compound & symmetry & system & functional & remark & result & observed \\
\hline
zinc-blende InP & F-43m & - & PBEsol on HSE06 bands + SOC & - & electron mobility at 300 K (mean over directions) 3647 cm²/(V s); electron mobility at 300 K (along the stress) 3647 cm²/(V s); electron mobility at 300 K (across the stress, on average) 3647 cm²/(V s); hole mobility at 300 K (mean over directions) 169.7 cm²/(V s); hole mobility at 300 K (along the stress) 169.7 cm²/(V s); hole mobility at 300 K (across the stress, on average) 169.7 cm²/(V s) & electron mobility = 5400 cm²/(V s) (300 K, handbook's upper value for pure samples), hole mobility = 0.015 m²/(V s), or 150 cm²/(V s) (zincblende, 298 K) \\
Zn2STe & R3m & -0.5% uniaxial strain along [0001] & HSE06@PBE & - & computed smallest direct gap 1.133 eV & - \\
Zn$_{2}$MgO$_{3}$ & I4/mmm, #139 & under uniaxial strain of -0.75% in the [001] direction & PET-OMat-S (machine-learned potential) & - & energy relative to the unstrained cell 0.276 meV/atom; uniaxial stress, positive in tension -1.131 GPa & - \\
CdTi$_{2}$ & I4/mmm, #139 & +1.6% biaxial (001) strain at constant perpendicular cell length & PBEsol & - & mean distance to the nearest neighbour 2.824 Å; shortest distance from Ti to its first shell of neighbours 2.804 Å; longest distance from Ti to its first shell of neighbours 3.108 Å & - \\
matlockite-type PbFBr & - & - & PET-OMAD-S (machine-learned potential) & - & elastic constant C44 18.49 GPa; Poisson's ratio (Hill average) 0.329; longitudinal speed of sound in a polycrystal 2.883 km/s; transverse speed of sound in a polycrystal 1.456 km/s; elastic Debye temperature 174.3 K & - \\
TiHf$_{2}$N$_{3}$ & P$\bar{3}$m1, #164 & - & PBEsol & - & density of states within about 0.2 eV of the Fermi level 0.331 states/eV per atom; Drude plasma energy (mean over directions) 7.294 eV; Drude plasma energy (in the basal plane) 7.314 eV; Drude plasma energy (along c) 7.255 eV; resistivity times mean free path, ρλ (mean over directions) 7.760 10⁻¹⁶ Ω m²; resistivity times mean free path, ρλ (in the basal plane) 7.417 10⁻¹⁶ Ω m² & - \\
CuAl2-type In$_{2}$Ag & - & (001)-plane biaxial strain: -1% & PET-MAD-S 1.6 (machine-learned potential) & - & energy relative to the unstrained cell 1.049 meV/atom; mean in-plane stress, positive in tension -0.731 GPa & - \\
WSiC2 & P3m1 & - & PBEsol & without LO-TO splitting & highest zone-center phonon 790 cm⁻¹ & - \\
calcium metasilicate & R$\bar{3}$c, #167 & - & PET-OMat-S (machine-learned potential) & - & volume 14.2 Å³ per atom & CaSiO3 (P-1): volume = 13.23 Å³/atom (diffraction) \\
face-centered cubic palladium & - & (001)-plane biaxial strain: +2.25% & r2SCAN & - & phonon-limited resistivity at 300 K 9.7 μΩ cm & unstrained Pd (Fm-3m): resistivity = 11 μΩ cm (293 K) \\
α-zirconium & P6$_{3}$/mmc, #194 & P = 2 GPa & PBEsol & - & change in volume -1.971 % & - \\
Na2O & Fm-3m & -1% uniaxial strain along [001] & PBEsol & - & volume 14.1 Å³ per atom & unstrained Na2O (Fm-3m): volume = 14.25 Å³/atom (diffraction) \\
GaAl2AsN4 & I-42m & - & PBEsol & - & density of states within about 0.2 eV of the Fermi level 0.122 states/eV per atom & - \\
Na$_{4}$BrF$_{3}$ & Pm$\bar{3}$m, #221 & - & PBE & doubtful: the cell and its end members may not have kept one structure & energy of mixing from NaF and NaBr in the Fm-3m structure 189.6 meV/atom & - \\
alpha-tantalum & - & (001)-plane biaxial strain: -0.5% & r2SCAN & - & resistivity times mean free path, ρλ (in the basal plane) 4.271 10⁻¹⁶ Ω m²; resistivity times mean free path, ρλ (along c) 4.393 10⁻¹⁶ Ω m²; energy relative to the unstrained cell 0.676 meV/atom; mean in-plane stress, positive in tension -1.300 GPa & - \\
C15 Ni$_{2}$Ca & - & constrained to the YNi$_{2}$ lattice & PBEsol & - & computed band gap 0.00 eV & unstrained Ni2Ca (Fd-3m): band gap = 0 eV (a metal, no gap) \\